Computed values

Task: estimate the GW (G0W0 from PBE) result for ordered GaP0.75As0.25 (Pmm2).
Answer: calculated smallest direct gap 1.931 eV

Q: What does DFT (PBEsol) give for ordered Ga0.5Al0.5N (P3m1) (biaxially strained by -1% in the (0001) plane)?
A: The calculated smallest direct gap is 2.729 eV.

Task: estimate the HSE06 hybrid DFT result for Al2Ge2O5 (P-3m1) (at the lattice parameters of Sc2Ge2O5).
Answer: calculated smallest direct gap 1.628 eV

Q: What does PBE+D3 give for wurtzite GaP?
A: The calculated smallest direct gap is 1.388 eV.
Experiment gives GaP (wurtzite, P63mc) a band gap of 2.13 eV (nanostructure, 4 K).

Q: What does HSE06@PBE give for NaLiClBr (R3m)?
A: The calculated smallest direct gap is 5.583 eV.

Q: What does HSE06@PBE give for Cs2SnBr3I3 (Fmm2) (biaxially strained by +1.2% in the (100) plane)?
A: The calculated smallest direct gap is 1.332 eV.
As measured, unstrained Cs2SnBr3I3 (cubic, Fm-3m) has a band gap of 1.43 eV.

Q: What does HSE06@PBE give for ordered Ge0.5625Si0.4375 (Pm)?
A: The calculated smallest direct gap is 0.850 eV.

Task: estimate the DFT (PBE) result for ordered MnSe0.5Te0.5 (P-6m2) ((0001) plane strained biaxially by +2.4%, remaining dimensions unchanged) (remark: doubtful: the gap is so narrow that the bands may be crossed or inverted).
Answer: calculated smallest direct gap 0.448 eV
In experiments on MnSe0.5Te0.5 (alloy, P63mc), the band gap is 2.7 eV (film, UV-visible optical transmission).

Q: What does DFT-LDA give for ordered GaSb0.25As0.75 (I-42m)?
A: The calculated smallest direct gap is 0.244 eV.
Experimentally, GaSb0.25As0.75 (alloy, F-43m) has a band gap of 1.08 eV (film, 300 K, photoemission).

Task: estimate the PBE0 result for ordered Si0.5Ge0.5 (R3m) (biaxially strained by +0.5% in the (0001) plane).
Answer: calculated smallest direct gap 1.671 eV

Task: estimate the DFT (PBE) result for ZrSeS (Imma) (at the lattice parameters of SnSeS).
Answer: calculated smallest direct gap 0.165 eV

Q: What does HSE06 hybrid DFT give for InGa2As3 (P63mc)?
A: The calculated smallest direct gap is 0.386 eV.

Q: What does GW (G0W0 from PBE) give for ordered Ga0.75Al0.25N (Pm) (biaxially strained by -2.25% in the (001) plane)?
A: The calculated smallest direct gap is 3.887 eV.
In experiments on Ga0.75Al0.25N (alloy, P63mc), the band gap is 3.95 eV (film, 106 nm, 300 K, spectroscopic ellipsometry).

Task: estimate the HSE06@PBE result for Hg2CdTe3 (C2) (+2.4% biaxial strain in the (001) plane).
Answer: calculated smallest direct gap 1.269 eV

Task: estimate the HSE06 hybrid DFT result for cubic CsGeBr3 (Pm-3m).
Answer: calculated smallest direct gap 1.043 eV

Q: What does DFT (PBEsol) give for SnSi2 (Imm2)?
A: The calculated smallest direct gap is 0.595 eV.